Simulation summary

We ran SG4 on Ge2N2S [I4/mmm, #139] and found that its calculated band gap is 0.00 eV.
When ClO2PbSc [I4mm, #107] is calculated with HSE06 hybrid DFT, the calculated band gap is 4.39 eV.
When CoNi4Ru3 [P4/mmm, #123] is calculated with PBEsol+SOC, the calculated band gap is 0.00 eV.
We ran HSE12s on SiTa5 [P2/m, #10] (remark: doubtful) and found that its calculated band gap is 0.00 eV.
When AlGa3In3P7 [R3m, #160] is calculated with r2SCAN meta-GGA, the calculated band gap is 1.26 eV.
We ran GW (G0W0 from r2SCAN) on Na2PtSe2 [Cmc21] (-1.2% uniaxial strain along [010]) and found that its calculated band gap is 2.06 eV.
When Al6As4InSb3 [C2/m, #12] (pressurized to 4 GPa) is calculated with HSEsol, the calculated band gap is 0.00 eV.
When Cs2AgAuTiS4 [C222] is calculated with HISS, the calculated band gap is 2.40 eV.
When CdPb3SSe3 [Imm2, #44] (under biaxial strain of +1% in the (001) plane, other dimensions fixed) is calculated with r2SCAN+rVV10, the calculated band gap is 1.14 eV.
When B11 AgTi [P4/nmm, #129] is calculated with OFR2, the calculated band gap is 0.00 eV.
When unstrained NaInS2 (R-3m) is measured, the band gap is 2.3 eV. When NaInS2 [R-3m] (on the lattice of NaInSe2) is calculated with r2SCAN+D3(BJ), the calculated band gap is 2.02 eV.
When Al2As3Ga [I-4m2, #119] ((110) plane strained biaxially by -2.4%) is calculated with HSE06 hybrid DFT, the calculated band gap is 1.86 eV.
Experimentally, unstrained MgTe (F-43m) has a band gap of 3.6 eV. We ran optB88-vdW on zinc-blende magnesium telluride ((001) plane strained biaxially by -0.8%) and found that its calculated band gap is 2.47 eV.
When AuMoZr2 [P4/mmm, #123] is calculated with HSEsol, the calculated band gap is 0.00 eV.
When BaGeMgSe4 [P4/nbm, #125] is calculated with HSE06 hybrid DFT, the calculated band gap is 2.68 eV.
As measured, unstrained InN (zincblende, F-43m) has a band gap of 0.61 eV (direct). We ran DFT (PBEsol) on InN [F-43m] (-2.4% uniaxial strain along [111]) and found that its calculated band gap is 0.00 eV.
We ran PBEsol+DMFT on Fe2GeMn [Fm-3m, #225] and found that its calculated band gap is 0.00 eV.
We ran HSE06 hybrid DFT on AlNaO6PbSn [R3, #146] and found that its calculated band gap is 2.39 eV.
When PbSiSn8 [I-4, #82] is calculated with DFT (PBEsol), the calculated band gap is 0.00 eV.
We ran PBEsol+DMFT on S8SnTi2Zr [Cm, #8] and found that its calculated band gap is 0.27 eV.
When Ag2Ga2Sr [I4/mmm, #139] is calculated with HSE06 hybrid DFT, the calculated band gap is 0.00 eV.
We ran rev-vdW-DF2 on Se2Te4Ti3 [P-3m1, #164] and found that its calculated band gap is 0.00 eV.
When S3TeZn4 [I-42m, #121] is calculated with HISS+SOC, the calculated band gap is 3.00 eV.
When N4VW3 [Amm2, #38] is calculated with HSE06 hybrid DFT, the calculated band gap is 0.00 eV.